Computed values

hcp gold (P6$_3$/mmc) by LDA -> cell volume per atom 17 Å³/atom [observed: volume 17.77 Å³/atom (diffraction)]
ZnPd$_3$ (P6$_3$/mmc) by optPBE-vdW (remark: doubtful: it includes the strain energy of another functional's geometry) -> formation energy from the elements -0.3 eV/atom
LiNbRuPb (F$\bar{4}$3m) by r²SCAN -> reciprocal of the direction-averaged inverse hole effective mass 0.600 mₑ
CaTiSb$_2$ (R$\bar{3}$m) by SCAN -> density of states within about 0.4 eV of the Fermi energy 0.409 states/eV per atom
VNiGe (P$\bar{6}$m2) by PBEsol -> cell volume per atom 13 Å³/atom
CaLaCu$_2$Si$_2$Ge$_2$ (Amm2), periodic 1/1 multilayer by r²SCAN -> computed E$_{gap}$ 0.0 eV
MnCo$_2$Al$_2$Ga$_2$ (P4mm), periodic 1/1 multilayer by MVS -> density of states within about 0.4 eV of the Fermi energy 0.508 states/eV per atom, spin polarization ratio near the Fermi energy 5.74 %, maximum atom-resolved spin moment 3.111 μ_B
CoPdPt$_6$Si$_4$ (Pm) by MS-PBEl (remark: doubtful: it includes the strain energy of another functional's geometry) -> formation energy from the elements -0.6 eV/atom
HfInN$_2$ (P4/mmm), periodic 3/3 multilayer by TASK -> density of states within about 0.4 eV of the Fermi energy 0.163 states/eV per atom
lutetium oxide bromide (LuOBr), two-dimensional crystal, 180°-twisted bilayer, Br-on-O stacking by vdW-DF-C09 -> valence band maximum below the vacuum level 7.0 eV
ordered Hf$_{0.5}$Zr$_{0.5}$NiAuSi$_2$ (P$\bar{4}$m2), periodic 1/1 multilayer by r²SCAN -> formation energy from the elements -0.5 eV/atom
BaPdAgSb2 (P4/nmm) by PET-MAD-S 1.6 (machine-learned potential) -> elastic tensor component C$_{44}$ 31.46 GPa, ν$_H$ 0.318, polycrystalline longitudinal elastic wave velocity v$_l$ 3.592 km/s, polycrystalline transverse sound velocity 1.854 km/s, θ$_D$ from elastic constants 209.6 K
LuScSe$_4$ (P4mm), periodic 3/3 multilayer by r²SCAN -> crystallographic density D$_x$ 6.992 g/cm3, average nearest-neighbor distance ⟨d$_{NN}$⟩ 2.838 angstrom, cell length a 3.982 angstrom, unit cell dimension c 24.08 angstrom, Lu–neighbour distance averaged over the 9 closest atoms 2.956 angstrom, Sc–neighbour distance averaged over the 9 closest atoms 2.909 angstrom
LaTaO4 (Cmc21) by r2SCANh -> computed E$_{gap}$ 4.7 eV
ordered Pd$_3$Al$_{0.5}$In$_{0.5}$ (Fm$\bar{3}$m), periodic 1/1 multilayer by r2SCAN+rVV10 -> computed E$_{gap}$ 0.0 eV
Pt$_3$PdCoNiGe$_6$ (Pm) by PBEsol -> formation energy from the elements -0.4 eV/atom
Ni$_2$GaSnAl (P2/c), periodic 2/2 multilayer by vdW-DF2 -> density of states within about 0.4 eV of the Fermi energy 0.271 states/eV per atom
ordered Cr$_2$As$_{0.5}$P$_{0.5}$ (P4/mmm), periodic 1/1 multilayer by PET-OMat-S (machine-learned potential) (remark: not the ground state) -> cell volume per atom 15 Å³/atom
MgCdGe2P4 (R3m), 2 + 2 superlattice by PBEsol -> density of states within about 0.4 eV of the Fermi energy 0.235 states/eV per atom
BaAu$_2$AlGa (Pmm2), periodic 1/1 multilayer by MACE-MPA-0 (machine-learned potential) -> θ$_D$ from elastic constants 192.0 K
Ti$_2$RhAu$_3$ (P4mm) by r²SCAN -> density of states within about 0.4 eV of the Fermi energy 0.627 states/eV per atom
NaPoS$_2$ (I4$_1$/amd) by PBEsol -> cell volume per atom 23 Å³/atom
NbPd$_2$ (Immm) by TPSS -> cell volume per atom 16 Å³/atom
ordered KAl$_{0.5}$In$_{0.5}$Sb (P2/m), periodic 2/2 multilayer by HSE06 -> crystallographic density D$_x$ 3.675 g/cm3, average nearest-neighbor distance ⟨d$_{NN}$⟩ 3.010 angstrom, cell length a 8.174 angstrom, cell parameter along the b axis 4.564 angstrom, unit cell dimension c 11.39 angstrom, β angle of the conventional unit cell 99.71 °
NbMoSe$_4$ (R3m), periodic 2/2 multilayer by rev-vdW-DF2 -> density of states within about 0.4 eV of the Fermi energy 0.403 states/eV per atom
Ta$_3$W$_3$Au$_2$ (R32), periodic 1/1 multilayer by PET-OMAD-S (machine-learned potential) -> bulk elastic modulus 231 GPa
LaYIr$_2$AlGa$_2$ (Cm), periodic 1/1 multilayer by HSE06 -> density of states within about 0.4 eV of the Fermi energy 0.399 states/eV per atom
monoclinic SnPb₃SeSTe₂ (Pm, No. 6), SL with (m, n) = (2, 2) by HSE06 (remark: doubtful: the cells may differ in a second way, such as a distortion that only some of them made, so their differences needn't come from the stated change) -> threshold energy for strong absorption (10 per micrometer) 1.502 eV, reflectance at 589 nm 53.91 %, index of refraction at 589 nm 5.852, k (589 nm) 1.959
LaZrCo$_2$SiGe (P2/c), periodic 2/2 multilayer by MACE-MPA-0 (machine-learned potential) -> bulk elastic modulus 110 GPa
gold(II) fluoride (AuF$_2$) (Immm) by PBEsol+D3 (remark: doubtful: it includes the strain energy of another functional's geometry) -> formation energy from the elements -0.7 eV/atom
LaCuHg$_2$ (Cmcm) by PET-MAD-S 1.6 (machine-learned potential) -> bulk elastic modulus 65 GPa
FePtCo$_2$Mn$_4$Pd$_4$ (P1), periodic 4/4 multilayer by PBEsol (remark: doubtful) -> crystallographic density D$_x$ 10.82 g/cm3, average nearest-neighbor distance ⟨d$_{NN}$⟩ 2.512 angstrom, cell length a 4.539 angstrom, cell parameter along the b axis 6.437 angstrom, unit cell dimension c 10.66 angstrom, Mn–neighbour distance averaged over the 12 closest atoms 2.613 angstrom